Ag2S (space group P4212)
functional: r²SCAN+D4
mean atomic volume: 20.9 Å³/atom
measured: Ag2S (P21/c): volume 18.95 Å³/atom (diffraction)

MnRhO$_{3}$ (space group R$\bar{3}$)
functional: r²SCAN+rVV10
total magnetic moment per atom: 0.80 Bohr magnetons per atom

KCrN2F4 (space group I-4m2)
functional: r²SCAN+U
theoretical density: 2.70 g/cm3
decomposition energy ΔE$_{d}$ (compound minus competing phases): 218 meV per atom

Ni$_{2}$VO$_{4}$ (space group P2/m)
functional: r²SCAN+rVV10
mean atomic volume: 9.6 Å³/atom

LiMgVF$_{7}$ (space group C2)
functional: r²SCAN+U
calculated energy band gap: 0.83 eV

cubic LuH$_{2}$
functional: r²SCAN
shear modulus μ: 67.4 GPa
tensile modulus: 164 GPa

wurtzite LiF (space group P63mc)
functional: HSE06
calculated energy band gap: 10.02 eV
measured: LiF (Fm-3m): band gap 13.7 eV (single crystal, optical absorption)

Ca$_{2}$Pb (space group Fm$\bar{3}$m)
functional: HSE06 with spin-orbit coupling
calculated energy band gap: 0.67 eV
measured: Ca2Pb (Pnma): band gap 0.46 eV (temperature dependence of resistivity)

K2AgP (space group Cmcm)
functional: r²SCAN+rVV10
bulk modulus: 27 GPa

ZrS$_{2}$ (space group P6$_{3}$mc)
functional: r²SCAN+rVV10
mean atomic volume: 23.1 Å³/atom

KLiF2 (space group Pna21)
functional: r²SCAN
theoretical density: 2.49 g/cm3
decomposition energy ΔE$_{d}$ (compound minus competing phases): 54 meV per atom
cohesive energy (E$_{coh}$): 4.04 eV atom⁻¹

GdCu$_{5}$ (space group P6/mmm)
functional: r²SCAN
total magnetic moment per atom: 1.24 Bohr magnetons per atom